crystal & symmetry & case & method & remark & result & experiment \\
\hline
orthorhombic tridymite (SiO$_{2}$) & C222$_{1}$ & - & DFT-PBEsol & - & a-axis length 4.999 Å; b lattice parameter 8.876 Å; lattice parameter c 8.315 Å & a = 5.034, b = 8.755, c = 8.212 Å (diffraction, on the paper's own axes) \\
Cu$_{2}$GaAlO$_{4}$ & P$\bar{3}$m1 & (11$\bar{2}$0)-oriented surface, 5.8 Å slab & DFT-PBE & - & conduction band minimum below the vacuum level 3.77 eV & - \\
MgZnO2 & P4/mmm & - & DFT-r2SCAN & - & volume 9.5 Å^3/atom & - \\
Li$_{7}$TaO$_{6}$ & R3 & - & DFT-PBEsol & - & a-axis length 5.532 Å; lattice parameter c 14.56 Å & - \\
Ni3Sn & P63/mmc & (0001) surface, 6.3 Å film & DFT-PBEsol & - & surface formation energy 1.68 J m⁻² & - \\
GeSb$_{2}$Se$_{4}$ & R3m & isolated sheet, 1 layer thick & DFT-HSE06 & doubtful & conduction band minimum below the vacuum level 4.69 eV & - \\
rock-salt LaSb & - & (001)-oriented surface, 19.6 Å slab & DFT-PBE & - & average nearest-neighbor distance 3.241 Å; slab thickness d between the centres of the outermost atoms 16.45 Å; closest atom–atom distance 3.180 Å & - \\
BaPtSi3 & I4mm & neutral C interstitial, 25-atom cell & DFT-r2SCAN & - & largest displacement of a host atom 0.458 Å & - \\
Cs$_{2}$FI & P4/mbm & - & PET-MAD-S 1.6 (machine-learned potential) & - & B$_{0}$ 12 GPa & - \\
Ge$_{3}$N$_{4}$ & I$\bar{4}$3d & neutral N-site vacancy, nitrogen-rich, 28 atoms/cell & RPBE & doubtful: it includes the strain energy of another functional's geometry & ΔE$_{f}$ 2.02 eV & - \\
Ge$_{3}$C & P3m1 & (11$\bar{2}$0)-oriented surface, 5.4 Å slab & revPBE+D3(BJ) & doubtful & average DOS within approximately ±0.2 eV of the Fermi level 0.248 states/eV per atom & - \\
GaN & - & thin (110)-oriented layer, with a thickness of about 8 Å & DFT-PBE & - & a-axis length 3.217 Å; b lattice parameter 4.549 Å; average nearest-neighbor distance 1.922 Å; separation of the outermost nuclei along the surface normal 6.503 Å & - \\